We ran r²SCAN on zinc rhodate spinel and found that its net magnetic moment is 0.00 μB/atom.
We ran the study of doping limits (r²SCAN+rVV10, against HSE06's band edges) on CdIn₂As₂Te (#156) and found that its p-type doping limit above the valence-band top is 0.13 eV and its n-type doping limit below the conduction-band bottom is -0.70 eV.
When Rh₄ZnGa₂Bi (#139) is calculated with r²SCAN, the net magnetic moment is 0.00 μB/atom.
When a (010)-oriented NbCuAg surface (#67) (slab: large) is calculated with RPBE, the adsorption energy of O by RPBE is -2.20 eV.
We ran G0W0 from r²SCAN on CaMoS₄ (#12) and found that its computed band gap by G0W0 is 2.39 eV.
We ran an estimate of Ce³⁺'s light (r²SCAN+U ΔSCF and a learned potential's force constants, scaled to measurement) on yttrium oxide iodide (#129) and found that its estimated energy of Ce³⁺'s 5d-4f emission is 3.06 eV.
We ran r²SCAN on Ce₂AsO₂ (#194) and found that its volume is 19.1 Å³/atom.
We ran HSEsol on Be₂GaGe₂N₅ (#36) and found that its computed least direct gap is 3.84 eV, its computed band gap with spin-orbit coupling is 3.85 eV, its density is 5.33 g/cm³ and its energy above competing phases is 35 meV/atom.